With GGA-PBE, we obtain for Ti3AlC2 in P6_3/mmc a volume of 12.8 Å³/atom.
Calculations on Mg2SnSiO6 in R3 with rigid-ion Morse (force field) yield a volume of 10.3 Å³/atom.
Calculations on CsCrP2Se7 in C2 (+1% uniaxial strain along [100], other dimensions held) with GGA-PBE yield a calculated band gap of 0.74 eV.
Calculations on face-centered cubic Rh with LDA yield a density of states within about 0.2 eV of the Fermi level of 1.236 states/eV per atom, a mean Fermi velocity of 6.351 10⁵ m/s, a shear modulus (Hill average) of 184.2 GPa, a Young's modulus (Hill average) of 464.4 GPa, an elastic constant C11 of 502.4 GPa and an elastic constant C12 of 234.1 GPa. In the lab, Rh (Fm-3m) shows a shear modulus of 147 GPa (fcc, 298 K, annealed), a Young's modulus of 370 GPa, a C11 of 413 GPa (fcc, 300 K) and a C12 of 193.5 GPa (single crystal, 300 K).
With GGA-PBEsol, we obtain for MnFe2Co2 in Imm2 (-1% uniaxial deformation along [100]) (remark: doubtful) a volume of 10.1 Å³/atom.
Calculations on perovskite KZnF3 in Pm-3m (+2% uniaxial strain along [001]) with PBE+D3 yield an energy relative to the unstrained cell of 1.390 meV/atom and a uniaxial stress, positive in tension of 1.588 GPa.
Calculations on ScB5N6 in R32 with PET-MAD-S 1.6+D3(BJ) (machine-learned potential) yield a volume of 9.7 Å³/atom.
With LDA, we obtain for CaF2-type CoSi2 (under biaxial strain of +2% in the (001) plane, other dimensions fixed) (remark: without LO-TO splitting) a top optical phonon of 332 cm-1.